How well do first-principles methods describe C17H23NO4 (P1)?

Volume. Calculations give 7.93 Å³/atom with r2SCAN+rVV10. In the lab it is 8.61 Å³/atom (293 K, diffraction).